{"formula": "Cr2PtPdNi2", "sg": "P4/mmm", "xc": "r2SCAN", "remark": "not the ground state; doubtful", "crystallographic density Dx [g/cm³]": 11.73, "average nearest-neighbor distance [Å]": 2.492, "a [Å]": 2.605, "c [Å]": 10.90, "mean bond length between the Cr site and its 12 nearest neighbours [Å]": 2.574}
{"formula": "Nb3Ti2Mo2", "sg": "R-3m", "xc": "r2SCAN", "crystallographic density Dx [g/cm³]": 7.961, "average nearest-neighbor distance [Å]": 2.656, "a [Å]": 4.607, "c [Å]": 19.28, "mean bond length between the Ti site and its 14 nearest neighbours [Å]": 2.986}
{"formula": "La3Fe2Ge2", "sg": "Immm", "xc": "r2SCAN", "crystallographic density Dx [g/cm³]": 6.848, "average nearest-neighbor distance [Å]": 2.588, "a [Å]": 4.256, "b-axis length [Å]": 4.510, "c [Å]": 17.02, "mean bond length between the Fe site and its 3 nearest neighbours [Å]": 2.295}
{"formula": "V2Mn2C3", "sg": "C2/m", "xc": "r2SCAN", "crystallographic density Dx [g/cm³]": 5.889, "average nearest-neighbor distance [Å]": 1.997, "a [Å]": 9.747, "b-axis length [Å]": 2.925, "c [Å]": 4.984, "angle β between the conventional lattice vectors a and c [deg]": 100.5}
{"formula": "LiCrTe2", "sg": "P-3m1", "xc": "PBEsol", "crystallographic density Dx [g/cm³]": 5.881, "average nearest-neighbor distance [Å]": 2.767, "a [Å]": 3.989, "c [Å]": 6.437, "mean bond length between the Te site and its 6 nearest neighbours [Å]": 2.812, "experiment": "a = 3.967, c = 6.553 Å (4 K, time-of-flight neutron powder diffraction)"}
{"formula": "Rb2TlAuH6", "sg": "Fm-3m", "xc": "PBEsol", "crystallographic density Dx [g/cm³]": 6.415, "average nearest-neighbor distance [Å]": 2.080, "a [Å]": 8.429}
{"formula": "Ni2TaAl", "sg": "P4/mmm", "xc": "r2SCAN", "crystallographic density Dx [g/cm³]": 10.51, "average nearest-neighbor distance [Å]": 2.514, "a [Å]": 2.796, "c [Å]": 6.579, "mean bond length between the Ni site and its 14 nearest neighbours [Å]": 2.741}
{"formula": "CuBi2S4", "sg": "C2/m", "xc": "r2SCAN", "crystallographic density Dx [g/cm³]": 6.361, "average nearest-neighbor distance [Å]": 2.480, "a [Å]": 12.39, "b-axis length [Å]": 3.981, "c [Å]": 14.25, "angle β between the conventional lattice vectors a and c [deg]": 115.1}
{"formula": "CaHF", "sg": "Pmmn", "xc": "r2SCAN", "crystallographic density Dx [g/cm³]": 2.477, "average nearest-neighbor distance [Å]": 2.354, "a [Å]": 3.850, "b-axis length [Å]": 3.850, "c [Å]": 5.435, "mean bond length between the Ca site and its 6 nearest neighbours [Å]": 2.354}
{"formula": "ScWN3", "sg": "Pmc21", "xc": "PBEsol", "crystallographic density Dx [g/cm³]": 7.677, "average nearest-neighbor distance [Å]": 1.915, "a [Å]": 3.487, "b-axis length [Å]": 5.775, "c [Å]": 5.818, "mean bond length between the Sc site and its 8 nearest neighbours [Å]": 2.384}
{"formula": "InAlPAs", "sg": "P3m1", "xc": "r2SCAN", "crystallographic density Dx [g/cm³]": 4.240, "average nearest-neighbor distance [Å]": 2.438, "a [Å]": 4.085, "c [Å]": 6.713, "mean bond length between the As site and its 4 nearest neighbours [Å]": 2.525}
{"formula": "CaK2I4", "sg": "C2/m", "xc": "PBEsol", "crystallographic density Dx [g/cm³]": 3.647, "average nearest-neighbor distance [Å]": 3.220, "a [Å]": 15.02, "b-axis length [Å]": 4.534, "c [Å]": 9.646, "angle β between the conventional lattice vectors a and c [deg]": 119.8}
{"formula": "CaPd4O8", "sg": "R-3m", "xc": "r2SCAN", "crystallographic density Dx [g/cm³]": 5.365, "average nearest-neighbor distance [Å]": 2.066, "a [Å]": 6.189, "c [Å]": 16.62, "mean bond length between the Pd site and its 6 nearest neighbours [Å]": 2.064}
{"formula": "FeCo2Ga", "sg": "Fm-3m", "xc": "PBEsol", "crystallographic density Dx [g/cm³]": 9.043, "average nearest-neighbor distance [Å]": 2.439, "a [Å]": 5.634, "mean bond length between the Co site and its 12 nearest neighbours [Å]": 2.565, "experiment": "a = 5.737 Å (298 K)"}
{"formula": "CsRbPdC2", "sg": "P3m1", "xc": "HSE06", "crystallographic density Dx [g/cm³]": 4.075, "average nearest-neighbor distance [Å]": 2.209, "a [Å]": 5.571, "c [Å]": 5.289, "mean bond length between the Pd site and its 2 nearest neighbours [Å]": 2.016}
{"formula": "Cu2Pb2PBi3", "sg": "C2", "xc": "r2SCAN", "crystallographic density Dx [g/cm³]": 8.292, "average nearest-neighbor distance [Å]": 2.493, "a [Å]": 12.99, "b-axis length [Å]": 6.582, "c [Å]": 5.921, "angle β between the conventional lattice vectors a and c [deg]": 108.4}
{"formula": "Co3Pd2Si5", "sg": "P4/mmm", "xc": "r2SCAN", "crystallographic density Dx [g/cm³]": 7.486, "average nearest-neighbor distance [Å]": 2.456, "a [Å]": 2.788, "c [Å]": 15.12, "mean bond length between the Pd site and its 8 nearest neighbours [Å]": 2.647}
{"formula": "YAlB2O6", "sg": "R-3", "xc": "PBEsol", "crystallographic density Dx [g/cm³]": 3.998, "average nearest-neighbor distance [Å]": 1.526, "a [Å]": 4.702, "c [Å]": 15.19, "mean bond length between the Y site and its 6 nearest neighbours [Å]": 2.288}
{"formula": "Hf2Co6C", "sg": "Fm-3m", "case": "spins alternating (111) planes", "xc": "PBEsol", "crystallographic density Dx [g/cm³]": 11.89, "average nearest-neighbor distance [Å]": 2.048}
{"formula": "TiCr2NbO8", "sg": "C222", "xc": "r2SCAN", "crystallographic density Dx [g/cm³]": 4.506, "average nearest-neighbor distance [Å]": 1.928, "a [Å]": 5.381, "b-axis length [Å]": 9.507, "c [Å]": 5.370, "mean bond length between the Cr site and its 6 nearest neighbours [Å]": 1.949}
{"formula": "HMnOF", "sg": "Cmc21", "xc": "r2SCAN", "crystallographic density Dx [g/cm³]": 3.379, "average nearest-neighbor distance [Å]": 1.440, "a [Å]": 3.287, "b-axis length [Å]": 5.697, "c [Å]": 9.549, "mean bond length between the F site and its 6 nearest neighbours [Å]": 2.317}
{"formula": "SnGe3Pb6", "sg": "I-4m2", "xc": "r2SCAN", "crystallographic density Dx [g/cm³]": 7.440, "average nearest-neighbor distance [Å]": 2.805, "a [Å]": 4.597, "c [Å]": 33.37, "mean bond length between the Pb site and its 4 nearest neighbours [Å]": 2.869}
{"formula": "C3F5AuClN", "sg": "P21/m", "xc": "HSE06+D3", "crystallographic density Dx [g/cm³]": 3.403, "average nearest-neighbor distance [Å]": 1.437, "a [Å]": 5.203, "b-axis length [Å]": 7.023, "c [Å]": 10.19, "angle β between the conventional lattice vectors a and c [deg]": 98.54}
{"formula": "atokite (Pd3Sn)", "case": "-2% biaxial strain in the (001) plane", "xc": "r2SCAN", "crystallographic density Dx [g/cm³]": 11.54, "average nearest-neighbor distance [Å]": 2.773, "shortest center-to-vertex distance in the Sn coordination polyhedron [Å]": 2.773, "longest Sn bond length in the first coordination shell [Å]": 2.835, "out-of-plane strain ε⊥ for the (001) orientation [%]": 2.348}